1. mercury fluoride HgF2 (P4_2/mnm): r2SCAN+rVV10 calculated band gap Eg 1.75 eV
2. MoSSe, 2D sheet: CHGNet 0.3.0 (machine-learned potential) lowest optical-branch frequency at the BZ center (negative for an imaginary mode) 149.0 1/cm
3. ZnHgSeTe (P3m1): GGA-PBEsol calculated band gap Eg 0.00 eV
4. magnesium cadmium mercury selenide MgCdHgSe3 (P3m1): r2SCAN+rVV10 lowest optical-branch frequency at the BZ center (negative for an imaginary mode) 20.17 1/cm
5. V2GeO4F2 (Pnma): vdW-DF-C09 calculated band gap Eg 0.00 eV
6. L12 Fe3Ga, collinear AFM, moments changing sign from one (111) plane to the next: GGA-PBE DOS within ~0.4 eV of EF 1.123 states/eV per atom, maximum local spin moment 1.822 μ_B, total energy with respect to the ferromagnetically initialised solution 203.9 meV per Fe atom; vs lab value: Fe3Ga (Fm-3m): ordered moment = 1.5 μB (for Fe, 298 K, site A)
7. TiTaN2 (P-3m1), at 15 GPa: GGA-PBEsol a 2.859 Å, unit-cell parameter c 5.490 Å, ρ 10.97 g/cc, nearest-neighbor distance averaged over all atoms 2.129 Å, mean bond length between the Ta site and its 6 nearest neighbours 2.183 Å
8. cubic LaAlO3 (Pm-3m), +0.8% [111] uniaxial strain: HSE06@PBE calculated lowest direct bandgap 5.305 eV; vs lab value: unstrained LaAlO3 (perovskite, R-3c): band gap = 5.6 eV
9. fcc Ir (Fm-3m): GGA-PBE average volume per atom 14.5 Å³ per atom; vs lab value: volume = 14.15 Å³/atom (diffraction)
10. 3R-CuInO2, biaxially strained by +0.75% in the (11-20) plane: PET-OMAD-S (machine-learned potential) energy difference ΔE with respect to the unstrained lattice 1.165 meV per atom, mean biaxial stress (tension positive) 1.858 GPa
11. PtGa4 intermetallic (Ccce): PET-MAD-S 1.6 (machine-learned potential) (remark: doubtful: it relaxed to a cell whose proportions differ from the given one's by over 8%) Hill-averaged shear modulus GH 20.77 GPa, VRH-averaged elastic modulus E 57.55 GPa, Poisson's ratio (Voigt–Reuss–Hill average) 0.386, aggregate compressional wave velocity VP 3.629 km s⁻¹, S-wave velocity of the polycrystalline material 1.565 km s⁻¹, ΘD (elastic) 198.8 K
12. magnesium beryllium sulfide MgBeS4 (P2_1/c): GGA-PBE a 5.808 Å, lattice constant b 5.851 Å, unit-cell parameter c 5.859 Å, ρ 2.695 g/cc, nearest-neighbor distance averaged over all atoms 2.213 Å, ∠(a, c) of the conventional cell 90.29 deg
13. half-Heusler MgNiBi, external pressure of 3 GPa: CHGNet 0.3.0 (machine-learned potential) average volume per atom 19.7 Å³ per atom
14. lithium bismuth selenide LiBi6Se8 (R-3): r²SCAN DOS within ~0.4 eV of EF 0.399 states/eV per atom
15. InGa2ScN4 (P3m1): GGA-PBEsol average volume per atom 13.1 Å³ per atom
16. tungsten molybdenum oxide W3MoO12 (Pmm2), biaxially strained by -0.8% in the (001) plane: GGA-PBEsol average volume per atom 13.8 Å³ per atom